According to r2SCAN meta-GGA, BaGe2 [Cmmm] has an energy of formation of -0.6 eV per atom.

According to DD-RSH-CAM, antifluorite disodium oxide has a calculated excess of the least direct gap over the band gap by DD-RSH-CAM of 0.00 eV.

According to r2SCAN meta-GGA, Be$_7$BP$_3$ [I2$_1$3] has an energy of formation of -0.2 eV per atom.

At the HSE06 hybrid DFT level, BaYCuTe$_3$ [Cmcm] shows a calculated band gap of 1.2 eV.

According to r2SCAN+D4, cadmium(II) hydroxide [Imm2] has a volume of 10 Å³ per atom. In the lab, Cd(OH)2 (Cm) shows a volume of 9.85 Å³/atom (diffraction).

At the r2SCAN meta-GGA level, Ti$_2$TcFe [Fm$\bar{3}$m] shows a net moment of 0.1 μB per atom.

At the HSE06 hybrid DFT level, LaScOSe$_2$ [C2/m] shows a calculated least direct gap of 1.58 eV.

At the r2SCAN meta-GGA level, Y3SbSe3 [Pm-3m] shows a density of 5.11 g/cm³ and a cohesive energy of 5.01 eV/atom.

At the r2SCAN meta-GGA level, KAgCaF$_6$ [R$\bar{3}$] shows a largest atomic moment of 0.99 μB, a magnetisation of 0.00 T and a lead of parallel spins over the best other order of -6 meV per magnetic atom.

At the r2SCAN meta-GGA level, thallium(I) tetrafluoroborate [Fm$\bar{3}$m] shows a density of 4.35 g/cm³, an energy above competing phases of 101 meV/atom and a cohesive energy of 4.70 eV/atom.

According to r2SCAN meta-GGA, Ba$_2$MgMoO$_6$ [Fm$\bar{3}$m] has a density of 6.14 g/cm³ and a cohesive energy of 5.74 eV/atom.

At the r2SCAN+U level, LiAgFeF$_6$ [C2] shows a volume of 13 Å³ per atom.

At the r2SCAN+U+rVV10 level, manganese trifluoride [R$\bar{3}$] shows a largest atomic moment of 4.00 μB, a magnetisation of 0.94 T and a lead of parallel spins over the best other order of 46 meV per magnetic atom. As measured, MnF3 (monoclinic, C2/c) has an ordered moment of 4 μB (for Mn, neutron diffraction).

According to DFT (PBE), α-LiMgP has a density of 1.90 g/cm³, an energy above competing phases of -82 meV/atom and a cohesive energy of 2.98 eV/atom.

According to r2SCAN+U, Li$_3$Mn$_2$(PO$_4$)$_3$ [Cc] has an energy of formation of -2.4 eV per atom.

At the r2SCAN+D4 level, (POCl$_3$)(P$_4$O$_9$) [R3m] shows an energy of formation of -1.8 eV per atom.

According to DFT (PBE), Zr$_3$TaNi$_2$ [Fmm2] has a volume of 18 Å³ per atom.

According to r2SCAN meta-GGA, zircon-type scandium orthoarsenate has a net moment of 0.0 μB per atom.

According to DFT (PBE), GdCuZn [Imm2] has a largest atomic moment of 7.01 μB, a magnetisation of 0.01 T, a size of the spin polarisation at Fermi level of 3 % and a lead of parallel spins over the best other order of -10 meV per magnetic atom.

At the r2SCAN meta-GGA level, CuFeO(PO4) [C2/c] shows an energy of formation of -1.8 eV per atom.

According to r2SCAN+rVV10, Ba2PCl [R-3m] has an energy of formation of -2.0 eV per atom.

At the r2SCAN meta-GGA level, Zr$_4$Ir$_2$N [Fd$\bar{3}$m] shows an energy of formation of -1.2 eV per atom.

At the r2SCAN meta-GGA level, Ti2PbCBi2 [P63/mmc] shows a density of 9.46 g/cm³, an energy above competing phases of 49 meV/atom, a cohesive energy of 4.47 eV/atom and a states at Fermi level of 0.61 per eV per atom.

According to r2SCAN+rVV10, Li2Mn2OSe2 [I4/mmm] has a volume of 16 Å³ per atom.